Simulation summary

PBEsol predicts that a (110)-oriented rock-salt indium nitride surface (thickness t = 11.5 Å) has a surface energy of 1.68 J/m2.

MACE-MPA-0 (machine-learned potential) gives tantalum incorporated on the molybdenum sublattice in MoCo<sub>2</sub> [I4<sub>1</sub>/amd, No. 141] ((001)-oriented, in-plane biaxial strain of -1.2%, 1 of 8 sites doped) a substitution energy of -0.76 eV.

RPBE predicts that a (010)-oriented film of NbMn (approx. thickness: 11 Å, orientation: {110} (parent cubic basis), substitution: Fe for outermost Mn) has a density of states within about 0.2 eV of the Fermi level of 1.015 states/eV per atom, a spin polarisation near the Fermi level of 14.65 % and a largest spin moment on one atom of 1.966 μB.

revPBE predicts that face-centered cubic silver has a volume of 18.5 Å³/atom. When Ag (Fm-3m) is measured, the volume is 16.87 Å³/atom (diffraction).

LDA gives a (001)-oriented rutile molybdenum dioxide surface [P4<sub>2</sub>/mnm, No. 136] (thickness t = 7.9 Å) a work function of 4.36 eV. Measurements on MoO2 (monoclinic distorted rutile, P21/c) find a work function of 5.15 eV (VLEED).

TPSS predicts that a (100)-oriented Cd<sub>2</sub>ZnS<sub>2</sub>Se surface [I-4m2, No. 119] (thickness t = 6.1 Å) has an ionization energy of 5.58 eV.

MACE-MPA-0+D3(BJ) (machine-learned potential) gives neutral interstitial oxygen in Hf<sub>3</sub>TiO<sub>8</sub> [I-42m, No. 121] (24-atom cell, chemical potentials of the pure elements) a formation energy of 1.99 eV.

PBE gives KNa<sub>3</sub> [Fm-3m, No. 225] a density of 1.009 g/cm³, a mean distance to the nearest neighbour of 3.866 Å, a lattice constant a of 8.928 Å, a mean distance from Na to its 8 nearest neighbours of 3.866 Å and a mean distance from K to its 8 nearest neighbours of 3.866 Å.